MnFeCo3Pt3 [Pmmm] by PET-OMat-S (machine-learned potential) → bulk elastic modulus 103 GPa
MgHgSnGeO6 [R3, No. 146] by SevenNet-l3i5 (machine-learned potential) → bulk elastic modulus 127 GPa
ordered Sn0.7Si0.3 [R3m, No. 160] by GFN1-xTB (tight binding) → bulk elastic modulus 61 GPa
chromium nitride [I4/mmm, No. 139] by PBEsol → bulk elastic modulus 271 GPa; vs measured: CrN (Pnma): bulk modulus = 243 GPa (zero-pressure modulus from compression)
NaSnN [P6_3mc, No. 186] by RPBE → bulk elastic modulus 45 GPa
B2NP [P3m1, No. 156] by PBEsol → bulk elastic modulus 223 GPa
Ge2SSe [R-3m] by PBE → bulk elastic modulus 62 GPa
fluorite titanium dioxide [Fm-3m, No. 225] by PET-MAD-S 1.6 (machine-learned potential) → bulk elastic modulus 272 GPa; vs measured: TiO2 (rutile, P42/mnm): bulk modulus = 215 GPa
GaAl2AsSb2 [Imm2, No. 44] by PET-OMat-S (machine-learned potential) → bulk elastic modulus 51 GPa
In4SbAs2P [P-42m, No. 111] by PET-OMat-S (machine-learned potential) → bulk elastic modulus 46 GPa
C15 HfZn2 [Fd-3m, No. 227] by vdW-DF-C09 → bulk elastic modulus 131 GPa
CdCaO2 [P-4m2, No. 115] by PET-OMat-S (machine-learned potential) → bulk elastic modulus 82 GPa
tantalum carbide [P6_3/mmc, No. 194], started as wurtzite by r²SCAN+rVV10 → bulk elastic modulus 271 GPa; vs measured: TaC (Fm-3m): bulk modulus = 330 GPa (298 K, isothermal)
CeFeCoGe2 [I-4m2, No. 119] by PET-OMat-S (machine-learned potential) → bulk elastic modulus 113 GPa
Zr4VN5 [R-3m, No. 166] by PET-OMat-S (machine-learned potential) → bulk elastic modulus 238 GPa
ordered GaP0.5As0.5 [P3m1, No. 156] by r2SCAN → bulk elastic modulus 80 GPa
CoNi4Si10 [R-3m, No. 166] by MACE-MPA-0 (machine-learned potential) → bulk elastic modulus 174 GPa
Hf3Si3N8 [R3] by PET-OMAD-S (machine-learned potential) → bulk elastic modulus 153 GPa
Sc2InGaS6 [R3, No. 146] by vdW-DF-cx → bulk elastic modulus 84 GPa
scandium [P6/mmm, No. 191] by r2SCAN → bulk elastic modulus 55 GPa; vs measured: Sc (hcp, P63/mmc): bulk modulus = 54.6 GPa
2H-silicon by PBEsol → bulk elastic modulus 94 GPa; vs measured: Si (diamond, Fd-3m): bulk modulus = 97.9 GPa (isothermal)
SnN [Fm-3m, No. 225] by r2SCAN → bulk elastic modulus 148 GPa
CoCuAl2 [P4/mmm, No. 123] by PET-OMat-S (machine-learned potential) → bulk elastic modulus 140 GPa
Heusler MnCo2Si [Fm-3m, No. 225] by PET-OMat-S (machine-learned potential) → bulk elastic modulus 209 GPa
zinc-blende tin carbide by PBEsol → bulk elastic modulus 134 GPa
CaCdBr4 [C2/m, No. 12], on the lattice of CaCdCl4 by PET-OMat-S+D3(BJ) (machine-learned potential) → bulk elastic modulus 46 GPa
gamma-copper(I) bromide by PBE → bulk elastic modulus 43 GPa; vs measured: bulk modulus = 36.6 GPa (powder, high-pressure neutron diffraction)
gallium arsenide [P6_3/mmc, No. 194] by PBEsol → bulk elastic modulus 82 GPa; vs measured: GaAs (F-43m): bulk modulus = 74.8 GPa
Sc3Ta3Al2N2 [Amm2, No. 38] by MACE-MPA-0 (machine-learned potential) → bulk elastic modulus 113 GPa
Hf2S3Se [P3m1] by LDA → bulk elastic modulus 46 GPa
B2 AgMg [Pm-3m, No. 221], on the lattice of AgCd by MACE-MPA-0 (machine-learned potential) → bulk elastic modulus 48 GPa; vs measured: unstrained AgMg (beta', Pm-3m): bulk modulus = 64.8 GPa (single crystal, 350 K, from single-crystal elastic constants)
zinc-blende niobium nitride by LDA → bulk elastic modulus 256 GPa; vs measured: NbN (hexagonal epsilon-NbN, P63/mmc): bulk modulus = 373.3 GPa (ceramic, 300 K, ultrasonic interferometry)